First-principles data

r2SCAN+D3(BJ) gives HfZrSe3Te in P3m1 (-1.5% uniaxial strain along [1-100]) (remark: without LO-TO splitting) a highest zone-center phonon of 256 cm⁻¹.
WC gives CsK2AgO2 (cesium potassium silver oxide) in #139 a calculated band gap of 1.59 eV.
DFT (PBEsol) predicts that AlB2Ga2Sb5 in #8 (remark: without LO-TO splitting) has a highest zone-center phonon of 529 cm⁻¹.
BEEF-vdW gives the Rh-In-Sn compound RhInSn in #46 a volume of 20.7 Å³ per atom.
hybrid DFT (HSE06) predicts that NaAg4Cl5 (sodium silver chloride) in #139 has a lowest optical phonon at the zone centre (negative if imaginary) of 25.01 cm⁻¹.
DFT (r2SCAN) gives Al4As3In2P3 in #156 (-1% (0001) biaxial strain) (remark: without LO-TO splitting) a highest zone-center phonon of 463 cm⁻¹.
As measured, TaB2 (hexagonal, P6/mmm) has a formation enthalpy of -52 kcal/mol. rSCAN predicts that TaB2 (tantalum boride) in #194 (remark: doubtful: it includes the strain energy of another functional's geometry) has a formation energy of -0.71 eV per atom.
rSCAN predicts that BaCdO2 (barium cadmium oxide) in #152 (remark: doubtful: it includes the strain energy of another functional's geometry) has a formation energy of -2.01 eV per atom.
DFT (PBEsol) predicts that Ag2CdGeSe2S2 in C2 has a formation energy of -0.30 eV per atom.
DFT (r2SCAN) gives MgSn2O3 (magnesium tin oxide) in #25 a density of 4.535 g/cm³, a mean distance to the nearest neighbour of 2.019 Å, a lattice constant a of 3.254 Å, a lattice constant b of 13.97 Å, a lattice constant c of 4.988 Å and a mean distance from the Sn site to its 4 nearest neighbours of 2.463 Å.
MN15 predicts that HgAl2Se2 (mercury aluminum selenide) in #166 has a calculated band gap of 3.57 eV.
DFT (PBEsol) gives SSc3Se2 in #71 a lowest optical phonon at the zone centre (negative if imaginary) of 83.45 cm⁻¹.
hybrid DFT (HSE06) gives the Ti-Co compound Ti3Co in #71 a lowest optical phonon at the zone centre (negative if imaginary) of 157.9 cm⁻¹.
GAM gives δ-AuSn (-1% [0001] uniaxial strain) a density of states within about 0.2 eV of the Fermi level of 0.380 states/eV per atom, a mean Fermi velocity of 10.73 10⁵ m/s, an energy relative to the unstrained cell of 0.588 meV/atom and a uniaxial stress, positive in tension of -0.730 GPa.
In experiments on unstrained SO3 (P21/c), the volume is 13.78 Å³/atom (diffraction). SevenNet-l3i5+D3(BJ) (machine-learned potential) gives SO3 in P21/c (+0.75% biaxial strain in the (001) plane) a volume of 13.8 Å³ per atom.
DFT (PBEsol) gives RhAlCu4 in P4/mmm a volume of 12.1 Å³ per atom.
DFT (LDA) gives Bi2Ga2STe5 in R3m (remark: doubtful: it includes the strain energy of another functional's geometry) a formation energy of -0.21 eV per atom.
DFT (r2SCAN) gives zircon-type LuO4V (+2% [110] uniaxial strain) an energy relative to the unstrained cell of 1.289 meV/atom and a uniaxial stress, positive in tension of 1.645 GPa.
In experiments on IrV3 (Pm-3n), the volume is 13.70 Å³/atom (diffraction). rev-vdW-DF2 gives A15 IrV3 a volume of 13.4 Å³ per atom.
OFR2 gives CSi7Sn2 in #160 (remark: doubtful: it includes the strain energy of another functional's geometry) a formation energy of 0.22 eV per atom.
DFT (r2SCAN) predicts that As2CuIn3S2 in #115 (cell parameters taken from CuIn3P2S2) (remark: without LO-TO splitting) has a highest zone-center phonon of 318 cm⁻¹.
In the lab, AlP (F-43m) at ambient pressure shows a smallest direct gap of 3.62 eV (experimental value from Madelung's handbook). AK13 predicts that wurtzite AlP in #186 (at p = 1.5 GPa) has a calculated smallest direct gap of 3.637 eV.
DFT (r2SCAN) predicts that CdHg5S2Se4 in #1 (+1% biaxial strain in (001), no Poisson relaxation) has a mean distance to the nearest neighbour of 2.617 Å, a shortest distance from Se to its first shell of neighbours of 2.679 Å and a longest distance from Se to its first shell of neighbours of 2.697 Å.
Stillinger-Weber (force field) gives Hg4S3Se3Zn2 in #1 a lowest optical phonon at the zone centre (negative if imaginary) of 55.85 cm⁻¹.